{"compound": "Na2SeO4", "space_group": "Fddd", "system": "neutral Se interstitial, 28-atom cell, from the pure elements", "method": "DFT-LDA", "remark": "doubtful: it includes the strain energy of another functional's geometry", "formation energy [eV]": 1.77}
{"compound": "Sn2AuNi(11-20)", "space_group": "P-3m1", "system": "film 12.5 angstroms in thickness", "method": "DFT (PBEsol)", "density of states within about 0.2 eV of the Fermi level [states/eV per atom]": 0.606}
{"compound": "InAl3P4", "space_group": "P-43m", "system": "neutral v_P defect, 32 atoms/cell", "method": "rev-vdW-DF2", "largest spin moment on one atom [μB]": 0.047}
{"compound": "NbTi2N3(110)", "space_group": "I4/mmm", "system": "film 8.6 angstroms in thickness", "method": "PET-OMAD-S (machine-learned potential)", "surface energy [J/m²]": 1.10}
{"compound": "Ge2BiSb3Te8", "space_group": "Cm", "method": "rev-vdW-DF2", "lattice constant a [Å]": 27.76, "lattice constant b [Å]": 4.292, "lattice constant c [Å]": 7.444, "density [g/cm³]": 6.544, "mean distance to the nearest neighbour [Å]": 2.977, "β of the conventional cell [°]": 95.20}
{"compound": "GaInTe2", "space_group": "Pm", "system": "Cd_In defect (site 1 of 3), x_Cd = 16.7%", "method": "PBEsol+D3(BJ)", "density of states within about 0.4 eV of the Fermi level [states/eV per atom]": 0.393}
{"compound": "1T-SnSe2", "system": "two-dimensional (2D) nanosheet, thickness of 5 layers", "method": "DFT-LDA", "calculated smallest direct gap [eV]": 0.706, "measured": "bulk SnSe2 (P-3m1): smallest direct gap 1.62 eV (optical measurement)"}
{"compound": "wurtzite InP", "space_group": "P63mc", "method": "DFT-LDA", "volume [Å³ per atom]": 25.1, "measured": "InP (F-43m): volume 25.27 Å³/atom (diffraction)"}
{"compound": "Mg3ZnF8", "space_group": "Immm", "system": "neutral F vacancy (site 1 of 3), 36-atom cell, from the pure elements", "method": "RPBE", "remark": "doubtful: it includes the strain energy of another functional's geometry", "formation energy [eV]": 6.57}
{"compound": "ZrHf2S5Te", "space_group": "P3m1", "system": "neutral v_Zr defect, 36 atoms/cell", "method": "DFT-LDA", "remark": "doubtful", "density of states within about 0.4 eV of the Fermi level [states/eV per atom]": 0.218}
{"compound": "CrKSb2S7", "space_group": "C2", "method": "PBEsol0", "magnetic moment [μB per atom]": 0.27}
{"compound": "MoSTe", "space_group": "R3m", "method": "HSE06@PBE", "calculated band gap [eV]": 0.88}
{"compound": "In2PAs", "space_group": "P3m1", "system": "(11-20) surface, 6.3 Å film", "method": "DFT (PBEsol)", "mean distance to the nearest neighbour [Å]": 2.549, "distance between the film's outermost nuclei [Å]": 4.796, "shortest distance between two atoms [Å]": 2.497}
{"compound": "Li4SrCTe(11-20)", "space_group": "R3m", "system": "film 6.4 angstroms in thickness", "method": "DFT (PBE)", "remark": "doubtful: the cells may differ in a second way, such as a distortion that only some of them made, so their differences needn't come from the stated change", "ionization energy [eV]": 2.93}
{"compound": "WMoS4", "space_group": "Cm", "system": "two-dimensional (2D) nanosheet, thickness of 2 layers", "method": "PET-OMat-S+D3(BJ) (machine-learned potential)", "cleavage energy [J/m²]": 0.52}
{"compound": "MnP-type PdGe", "space_group": "Pnma", "system": "neutral Ge-on-Pd antisite, 32-atom cell", "method": "r2SCAN meta-GGA", "density of states within about 0.4 eV of the Fermi level [states/eV per atom]": 0.317}
{"compound": "AlScMgO4", "space_group": "R3m", "system": "Cd_Al defect, 1 out of 4", "method": "DFT (PBE)", "substitution energy [eV]": 6.86}
{"compound": "MoGeSi", "space_group": "I4mm", "system": "Ga_Ge defect, 1 out of 9", "method": "DFT (PBE)", "remark": "doubtful", "density of states within about 0.4 eV of the Fermi level [states/eV per atom]": 0.200}
{"compound": "Hf5TaCN5", "space_group": "P3m1", "system": "W_Ta defect, 1 out of 4", "method": "DFT (PBE)", "remark": "doubtful: the cells may differ in a second way, such as a distortion that only some of them made, so their differences needn't come from the stated change", "density of states within about 0.4 eV of the Fermi level [states/eV per atom]": 0.240}
{"compound": "In2NP(11-20)", "space_group": "P3m1", "system": "film 5.7 angstroms in thickness", "method": "PBE+D3(BJ)", "calculated band gap [eV]": 0.63}
{"compound": "Ga3In3As5Sb", "space_group": "P3m1", "system": "neutral v_Ga defect (site 1 of 3), 36 atoms/cell", "method": "DFT-LDA", "largest spin moment on one atom [μB]": 0.270}
{"compound": "InSb2Ga6Al3P12", "space_group": "C2", "method": "r2SCAN meta-GGA", "mean distance from In to its 4 nearest neighbours [Å]": 2.514, "mean distance from Sb to its 4 nearest neighbours [Å]": 2.635}
{"compound": "TiHfO4", "space_group": "C2/m", "system": "Ta_Hf defect, 1 out of 6", "method": "DFT (PBEsol)", "lattice constant a [Å]": 10.70, "lattice constant b [Å]": 3.904, "lattice constant c [Å]": 7.729, "mean distance from the doped site to its 6 nearest neighbours [Å]": 1.980, "change in volume per atom [%]": -0.522}
{"compound": "Cu3Co(111)", "space_group": "Pm-3m", "system": "film 4.1 angstroms in thickness", "method": "revPBE", "work function [eV]": 4.02}